[DFT (PBEsol)] WCo3 (space group R-3m): volume = 11.1 Å³ per atom [observed: WCo3 (P63/mmc): volume 11.69 Å³/atom (diffraction)]
[DFT (PBEsol)] PbSnTe₂ (space group P4/mmm), (001) biaxial strain, ε = -1.5%: volume = 31.4 Å³ per atom
[r2SCAN+rVV10] VIrRhCo (space group Pmmm), under an applied pressure of 2 GPa: volume = 12.5 Å³ per atom
[rev-vdW-DF2] Ta2HfS2Se4 (space group P3m1), at 1 GPa: volume = 22.0 Å³ per atom
[EAM (force field)] Ag₅Cu₃ (space group P2/m): volume = 15.4 Å³ per atom
[DFT (r2SCAN)] InGa₂NAsP (space group Cm): volume = 19.4 Å³ per atom
[DFT (PBEsol)] BeCd₆Se₇ (space group R3): volume = 26.0 Å³ per atom
[DFT (r2SCAN)] RuPtCuAl (space group F-43m) (remark: doubtful): volume = 13.9 Å³ per atom
[DFT (r2SCAN)] tellurium dioxide (space group Ima2): volume = 16.8 Å³ per atom [observed: TeO2 (P41212): volume 14.70 Å³/atom (diffraction)]
[DFT (PBE)] LiTb₂Co₅B₂ (space group P4/mbm): volume = 12.7 Å³ per atom
[PET-MAD-S 1.6 (machine-learned potential)] fergusonite yttrium niobate: volume = 12.3 Å³ per atom [observed: volume 12.22 Å³/atom (diffraction)]
[GAM] IrCo₂PdGa₄ (space group R-3m): volume = 13.4 Å³ per atom
[DFT (r2SCAN)] Ba₂In₅Al₃ (space group P-4m2), (001) biaxial strain, ε = +0.75%: volume = 27.8 Å³ per atom
[DFT (PBEsol)] Pd₄Ag₅ (space group Immm), (100) biaxial strain, ε = -3%: volume = 15.2 Å³ per atom
[DFT (r2SCAN)] Cr2GaN (space group R3m): volume = 11.7 Å³ per atom
[MACE-MPA-0 (machine-learned potential)] Ti₅Ge₃Se (space group P6₃/mcm): volume = 16.2 Å³ per atom
[optPBE-vdW] Ba3Au2Zn2P4 (space group P-3m1), -3% biaxial strain in the (0001) plane: volume = 24.2 Å³ per atom
[r2SCAN+D4] In₃Ga₃NP₄As (space group P1), (010) biaxial strain, ε = +1.5%: volume = 21.6 Å³ per atom
[DFT (PBEsol)] MoRu₃Ni₂ (space group Amm2): volume = 12.8 Å³ per atom
[rev-vdW-DF2] Ba₄Se₃ (space group R-3m): volume = 42.1 Å³ per atom
[mBEEF] Nb₂MoAs₆ (space group C222): volume = 16.4 Å³ per atom
[DFT (PBEsol)] AlAsS₂ (space group P2/c), under an applied pressure of 6 GPa: volume = 17.8 Å³ per atom
[rev-vdW-DF2] Sn₃Ge₅Se₈ (space group P1): volume = 25.1 Å³ per atom
[r2SCAN+D3(BJ)] SbNO₂F₆ (space group Cmmm), under an applied pressure of 2 GPa (remark: doubtful: two programs disagree under rev-vdW-DF2): volume = 12.0 Å³ per atom